Computed values

AM05 gives a FeMnTe₂(10-10) slab (space group P-3m1) (10.6 Å film) a density of states N(E) averaged over approximately EF ± 0.2 eV of 0.839 states/eV per atom, an electron spin polarization in an energy window around EF of -24.77 % and a maximum local spin moment of 3.634 μB.

DFT-PBE predicts that GaIn₂SbAs₂ (space group P3m1) has a lattice constant a of 4.375 Å, a unit-cell parameter c of 10.71 Å, a ρ of 5.337 g/cc, a mean nearest-neighbour distance of 2.618 Å and a min. internuclear distance of 2.499 Å.

DFT (LDA) predicts that a (001)-oriented surface of BaSi (barium monosilicide) (space group Cmcm) (4.1 Å film) has a work function Φ of 1.85 eV.

DFT-PBE gives W₂MoTa₂HfC₆ (space group Pm) a volume of 11.0 A^3/atom.

DFT (LDA) predicts that Sn substituting for Si (next to 4 Al, 2 In and 3 Mg) in MgInAl2Si2 (space group Pmn21) (1 in 8) has a density of states N(E) averaged over approximately EF ± 0.4 eV of 0.354 states/eV per atom.

DFT-r2SCAN gives germanium substituting for silicon (GeSi) (site 2 of 2) in Ti₃TaSi₄ (space group Pmmm) (1 in 16) (remark: doubtful: it includes the strain energy of another functional's geometry) a substitution energy E_sub of 0.23 eV.

DFT-r2SCAN gives a beta-silver telluride(001) slab (15.2 Å film) (remark: doubtful: so small a gap may close between the k-points) a computed Eg of 0.04 eV. In the lab, bulk Ag2Te (P21/c) shows a band gap of 0.06 eV.

MACE-MPA-0+D3(BJ) (machine-learned potential) gives a free-standing 2D crystal of AlBiS₃ (space group P3m1) (2 layers) a cleaving energy of 0.30 J/m².

MACE-MPA-0 (machine-learned potential) gives an ordered NiGe₀.₅Si₀.₅(110) slab (space group Pmm2) (4.5 Å film) a surface energy per unit area of 0.82 J/m².

DFT-PBE gives ZnCd₂MgTe₄ (space group Cm) a bulk modulus K of 37 GPa.

HSE06@PBE gives a zinc-blende magnesium oxide(110) slab (9.6 Å film) a CBM depth below vacuum of 2.28 eV. Experiment gives MgO (Fm-3m) an electron affinity of 1.2 eV.

DFT-PBE gives a (10-10) slab of MgTe (magnesium telluride) (about 12 Å thick) a VBM depth below vacuum of 5.81 eV.

DFT-PBE gives iron vanadate-II (remark: not the ground state) a volume of 12.3 A^3/atom. Experiment gives it a volume of 11.86 Å³/atom (diffraction).

PET-OMAD-S (machine-learned potential) gives a neutral lead vacancy (VPb) (site 1 of 3) in CdPb₅Te₆ (space group P-1) (24-atom cell, from the pure elements) a defect formation energy of 1.64 eV.

DFT-PBE predicts that Sb substituting for Ge in SnGe (space group P-3m1) (1 in 18) (remark: doubtful: it includes the strain energy of another functional's geometry) has a substitution energy E_sub of 0.11 eV.

DFT-PBE predicts that beryllium substituting for lithium (BeLi) in ordered Na₀.₅Li₀.₅C (space group Imm2) (1 in 8) has a computed max. energy gap near EF of 2.404 eV and a computed occupied-unoccupied gap of 0.177 eV.